DFT results

Crystal  Space group  System  Method  Remark  Result  experimental value
W2S3Se  Pm  sheet, 2 layers  PBE+D3(BJ)  -  ⟨d_NN⟩ 2.429 angstrom; thickness t measured between outermost atomic centres 9.472 angstrom; mean spacing of neighbouring layers 6.164 angstrom  -
orthorhombic CsCaCl3  Cmmm  Lu_Ca, biaxially strained by -1.5% in the ordered crystal's own (110) plane, 1 out of 6  r2SCAN  -  largest local magnetic moment (spin contribution) 0.227 μB  -
monoclinic HfTiIr2Si4  Pm  -  r2SCAN  -  unit-cell parameter a 4.681 angstrom; lattice constant b 3.878 angstrom; length of lattice vector c 6.483 angstrom  -
trigonal InGaNAs(11-20) surface  P3m1  film thickness 7.4 Å  RPBE+D3  -  ionization energy 4.50 eV  -
L11 NiCu  -  -  PBEsol  doubtful  electronic DOS in a window of about ±0.2 eV centered on the Fermi energy 0.842 states/eV per atom; degree of spin polarisation around E_F -28.67 %  -
rhombohedral Sc2OSeTe(11-20) surface  R3m  film thickness 3.7 Å  PBE  -  electron affinity χ 4.14 eV  -
rhombohedral CdZnSe2(11-20) surface  R3m  film thickness 4.1 Å  HSE06@PBE  -  calculated E_g 3.00 eV  bulk CdZnSe2 (alloy, F-43m): band gap = 2.1 eV (experimental value quoted from Adachi's 2009 compilation)
rhombohedral GeBiSbTe4  R3m  2D form, 1 layer thick  HSEsol  doubtful  ionization energy 5.44 eV  -
tetragonal SnGeO4(100) surface  P-421m  film thickness 9.3 Å  PBE0@PBE  -  ionization energy 9.72 eV  -
stannite-type Cu2FeGeS4  -  neutral V_Cu, calculated in a cell of 32 atoms  PBE  not the ground state  electronic DOS in a window of about ±0.4 eV centered on the Fermi energy 0.346 states/eV per atom; degree of spin polarisation around E_F -30.17 %; M_tot per cell 15.97 μB; largest local magnetic moment (spin contribution) 3.040 μB  -
antifluorite Mg2Sn(111) surface  Fm-3m  film thickness 15.6 Å  PBEsol  -  electron affinity χ 3.19 eV  -
zinc-blende GaP  F-43m  -  PBEsol  -  calculated E_g 1.47 eV  band gap = 2.3 eV (zincblende, 300 K)